Computed values

Crystal	Space group	System	Functional	Remark	Result	measured
cubic ZnSr2TeO6	Fm-3m	-	PBE	-	VRH shear modulus G 60.00 GPa; E_VRH 153.2 GPa; elastic tensor component C11 175.6 GPa; elastic tensor component C12 83.84 GPa; elastic tensor component C44 71.82 GPa; Poisson's ratio (Hill) 0.277	-
orthorhombic PbCa3F8	Cmmm	fluorine-site sulfur (SF) (next to 3 Ca, 6 F and 1 Pb), 1 in 16	PBE	-	calculated largest energy gap near the Fermi level 3.483 eV; calculated HOMO-LUMO gap 0.434 eV	-
hexagonal Ga2CaP2	P6_3/mmc	neutral interstitial hydrogen (H_i), 30-atom cell	MS2	doubtful	net magnetic moment of the simulation cell (spin only) 0.404 Bohr magnetons; max. atomic spin moment m_s 0.029 Bohr magnetons	-
monoclinic zinc tungstate	-	-	CHGNet 0.3.0 (machine-learned potential)	-	atomic volume 12 Å³/atom	volume 11.03 Å³/atom (diffraction)
(111) antifluorite diiridium phosphide surface	-	19.4 Å film	r2SCAN	doubtful: it includes the strain energy of another functional's geometry	surface energy σ 2.0 J m-2	-
orthorhombic NbTiGe4	F222	titanium-site tantalum (TaTi), 25% Ta	r2SCAN	-	cell length a 5.015 Å; lattice constant b 8.724 Å; lattice parameter c 8.817 Å; mean dopant–neighbour distance over the 10 closest atoms 2.813 Å; relative change in volume per atom 0.321 %	-
trigonal WNbSe2Te2	P3m1	neutral selenium monovacancy (VSe) (next to 3 Nb), 24-atom cell, from the pure elements	rev-vdW-DF2	-	formation energy E_f 2.7 eV	-
(110) orthorhombic GaB2As3 surface	Cmc2_1	16.1 Å film	HSEsol	-	calculated band-gap energy 1.4 eV	-